Calculated properties

formula & space group & case & functional & result & observed \\
\hline
Ta$_2$SrS$_5$O & Cm & - & GGA-PBEsol & V/N 22 Å³ per atom & - \\
Ni5GeAl & P4/mmm & - & r2SCAN meta-GGA & E$_f$ -0.1 eV/atom & - \\
Cu$_2$Pd & Fd$\bar{3}$m & - & HSE06 hybrid DFT & mean density of states in a window of roughly ±0.2 eV centred on E$_F$ 0.241 states/eV per atom & - \\
ordered Al$_{0.75}$In$_{0.25}$Se & Pm$\bar{3}$m & +1.6% uniaxial strain along [110] & GGA-PBEsol & ρ$_{calc}$ 5.025 g/cc; average nearest-neighbor distance 2.753 Å; minimum first-shell coordination distance d$_{min}$ of Al 2.753 Å; longest Al bond length in the first coordination shell 2.771 Å; avg. transverse strain ε$_T$ -0.654 % & - \\
GeNb$_3$C$_3$Sn & Pmm2 & +1.5% biaxial strain in the (001) plane & r2SCAN+rVV10 & longest C bond length in the first coordination shell 2.184 Å; strain component in the direction normal to (001) -1.978 % & - \\
HgCd$_2$BeSe$_4$ & Pmm2 & - & PBEsol+U & average electron effective mass 0.06 m_0 & - \\
Ti$_{2}$MoWGe$_{4}$Si$_{4}$ & C222 & - & WC & mean density of states in a window of roughly ±0.4 eV centred on E$_F$ 0.371 states/eV per atom & - \\
Ga$_4$InAgTe$_2$S$_2$Se$_4$ & P2 & - & DFT-LDA & V/N 25 Å³ per atom & - \\
GaInSTe & P3m1 & - & PBEsol+D3(BJ) & V/N 26 Å³ per atom & - \\
LaPdTe & P-6m2 & - & HSE12 & V/N 25 Å³ per atom & - \\
AgGaSe2 & P-4m2 & +2.4% uniaxial strain along [110] & GGA-PBEsol & V/N 24 Å³ per atom & unstrained AgGaSe2 (I-42d): volume 24.42 Å³/atom (diffraction) \\
SnB$_2$ZrS$_3$O$_3$ & P1 & - & MACE-MPA-0 (machine-learned potential) & arithmetic mean of the Voigt and Reuss shear moduli 19.43 GPa; Young's modulus (Voigt–Reuss–Hill average) 48.92 GPa; Hill-averaged Poisson ratio 0.259; longitudinal sound speed in the polycrystalline material 4.024 km/s; polycrystalline transverse sound velocity 2.295 km/s; elastic Debye temperature θ$_D$ 295.8 K & - \\
Li$_2$BaSe$_2$ & I4/mmm & - & r2SCAN meta-GGA & V/N 23 Å³ per atom & - \\
ZnLuMg & P$\bar{6}$2m & - & vdW-DF-cx & mean density of states in a window of roughly ±0.2 eV centred on E$_F$ 0.655 states/eV per atom & - \\
SnHfO$_4$ & Cmmm & - & GGA-PBEsol & arithmetic mean of the Voigt and Reuss shear moduli 97.03 GPa; Young's modulus (Voigt–Reuss–Hill average) 252.0 GPa; Hill-averaged Poisson ratio 0.299; longitudinal sound speed in the polycrystalline material 6.451 km/s; polycrystalline transverse sound velocity 3.456 km/s & - \\
Pd2InAl & Fm-3m & - & r2SCAN meta-GGA & room-temperature resistivity 10 micro-ohm cm & - \\